DFT results

r2SCAN run on orthorhombic GeS, 2D sheet, 1 layer finished: conduction band minimum below the vacuum level = 3.25 eV; vs measured: GeS (Pnma): electron affinity 4.11 eV (photoemission ionisation energy minus band gap)
HSE06@PBE run on SnGeSeTe (Pmc21), 2D sheet, 1 layer (remark: doubtful) finished: conduction band minimum below the vacuum level = 3.19 eV
PBEsol run on Pt3TeSe5, 2D sheet (remark: doubtful) finished: conduction band minimum below the vacuum level = 4.14 eV
r2SCAN run on (010) monoclinic KO3Cl surface, 8.4 Å film finished: conduction band minimum below the vacuum level = 1.21 eV